At the r2SCAN level, Sr₄CuO₅ (space group R3̄m) shows an atomic volume of 17.4 Å³/atom.
At the r2SCAN+rVV10 level, AsTeO₄Br (space group P1̄) shows an atomic volume of 17.2 Å³/atom.
At the r2SCAN+rVV10 level, MgZrAs₂Se₆ (space group P3̄1m) shows an atomic volume of 23.3 Å³/atom.
According to r2SCAN+rVV10, Y₂BiO₅ (space group P1) has an atomic volume of 14.3 Å³/atom.
At the r2SCAN level, CaTc(BO₃)₂ (space group R3̄) shows an atomic volume of 10.7 Å³/atom.
According to r2SCAN, wurtzite InN (space group P63mc) (no spin) has an atomic volume of 15.6 Å³/atom. In the lab, InN (P63mc) shows a volume of 15.39 Å³/atom (diffraction).
At the r2SCAN level, Ni₂Pd₂Au (space group I4/mmm) shows an atomic volume of 13.8 Å³/atom.
According to r2SCAN, ordered Sc₀.₈In₀.₂N (space group I4/m) has an atomic volume of 11.6 Å³/atom.
At the r2SCAN level, Ag₃Sn₆As (space group P3̄m1) shows an atomic volume of 25.3 Å³/atom.
According to r2SCAN+rVV10, WCu₃As₄ (space group Cmc2₁) has an atomic volume of 15.6 Å³/atom.
According to r2SCAN, Ag2InAlO4 (space group C2/m) has an atomic volume of 12.8 Å³/atom.
According to r2SCAN+rVV10, Bi2Ge2S5 (space group P-1) has an atomic volume of 24.4 Å³/atom.
At the r2SCAN level, Co4Sn5 (space group C2/m) shows an atomic volume of 17.6 Å³/atom.
At the r2SCAN level, Co₄Ga (space group I4/m) shows an atomic volume of 11.4 Å³/atom.
According to r2SCAN, Ba₃Zn₂O₅ (space group P1̄) has an atomic volume of 17.6 Å³/atom.
At the r2SCAN+U level, Cu₂O(O₂) (space group C2/c) shows an atomic volume of 10.0 Å³/atom.
According to r2SCAN, praseodymium trihydride (space group P2₁3) has an atomic volume of 10.5 Å³/atom.
At the r2SCAN level, ZrCr₂ (space group I4₁/amd) shows an atomic volume of 16.7 Å³/atom. When ZrCr2 (Fd-3m) is measured, the volume is 15.65 Å³/atom (diffraction).
According to r2SCAN, MgInN (space group P4/nmm) has an atomic volume of 18.1 Å³/atom.
According to r2SCAN+rVV10, Ag₃AlP₂ (space group Ibam) has an atomic volume of 19.6 Å³/atom.
According to r2SCAN+rVV10, Pb₃O₂ (space group Pbcm) has an atomic volume of 21.5 Å³/atom.
According to r2SCAN, Gd3Ni2Pb (space group Pmmn) has an atomic volume of 24.9 Å³/atom.
At the r2SCAN+rVV10 level, AuSnF₃ (space group P3) shows an atomic volume of 16.2 Å³/atom.
According to PBEsol, zeta-diiron nitride has an atomic volume of 8.9 Å³/atom. In the lab, Fe2N (P-31m) shows a volume of 9.75 Å³/atom (diffraction).
At the r2SCAN+U level, Ga₃TiO₆ (space group P1̄) shows an atomic volume of 10.9 Å³/atom.
According to r2SCAN, Co₃C₂ (space group P3̄m1) has an atomic volume of 11.7 Å³/atom.
At the r2SCAN+rVV10 level, CuRuO₄ (space group Cmmm) shows an atomic volume of 10.0 Å³/atom.
According to r2SCAN, Ni₃Al₂O₈ (space group C2/m) has an atomic volume of 9.1 Å³/atom.
According to r2SCAN+U, SrO2 (space group I4/mmm) has an atomic volume of 13.9 Å³/atom. When it is measured, the volume is 13.76 Å³/atom (diffraction).
According to r2SCAN, RbNaCoMnSe₃ (space group P1̄) has an atomic volume of 26.5 Å³/atom.
At the r2SCAN+U level, CuFeNbO₆ (space group P4₂nm) shows an atomic volume of 10.5 Å³/atom.
At the r2SCAN level, La₇B (space group R3̄m) shows an atomic volume of 36.0 Å³/atom.